Q: What does HSE06@PBE give for the (100) surface of beta-Ga2O3 (C2/m) (18.2 Å film)?
A: The E_vac − E_CBM is 4.75 eV.
Measurements on it find an electron affinity of 4 eV (single crystal, (100) face, photoemission spectroscopy).

Q: What does GGA-PBE give for TaCrC2(11-20) surface (P-6m2) (7.2 Å film) (remark: doubtful)?
A: The E_surf is 1.43 J m-2.

Task: estimate the GGA-PBEsol result for a neutral As-on-Se antisite (site 3 of 3) in Ni4As3Se5 (R3) (24-atom cell, from the pure elements).
Answer: E_f -0.18 eV

Task: estimate the LDA result for Zr4Al3 (Cmmm).
Answer: electronic density of states near the Fermi level (within about 0.4 eV) 0.592 states/eV per atom

Task: estimate the HSE06@PBE result for an ultrathin sheet of MoSTe (R3m) (1 layer).
Answer: theoretical bandgap 1.62 eV

Task: estimate the r²SCAN result for CoIr2(001) surface (C2/c) (8.6 Å film) (remark: doubtful).
Answer: maximum local spin moment 1.906 μ_B

Task: estimate the GGA-PBEsol result for the (11-20) surface of KSrCO3F (P-6m2) (10.5 Å film).
Answer: E_vac − E_CBM 1.75 eV

Task: estimate the GGA-PBEsol result for GeBiSbTe4 (R3m) (remark: doubtful: it includes the strain energy of another functional's geometry).
Answer: formation energy per atom -0.14 eV per atom

Q: What does GGA-PBE give for Co3Fe2NiP4 (Pmm2)?
A: The formation energy per atom is -0.49 eV per atom.

Q: What does HSE06@PBE give for an ultrathin sheet of Sn2S3Se (C2/m) (1 layer)?
A: The theoretical minimum vertical band gap is 1.798 eV.

Q: What does GGA-PBEsol give for a (110) slab of CdZnTe2 (about 9 Å thick, with Se for the outermost Te)?
A: The mean NN distance is 2.528 Å, the thickness between the outermost atoms is 6.744 Å and the substituent–host NN distance in the slab is 2.419 Å.

Task: estimate the EAM (force field) result for Au3Mg2 (P-3m1) (remark: doubtful: it relaxed to a cell whose proportions differ from the given one's by over 8%).
Answer: cell volume per atom 21.5 Å^3/atom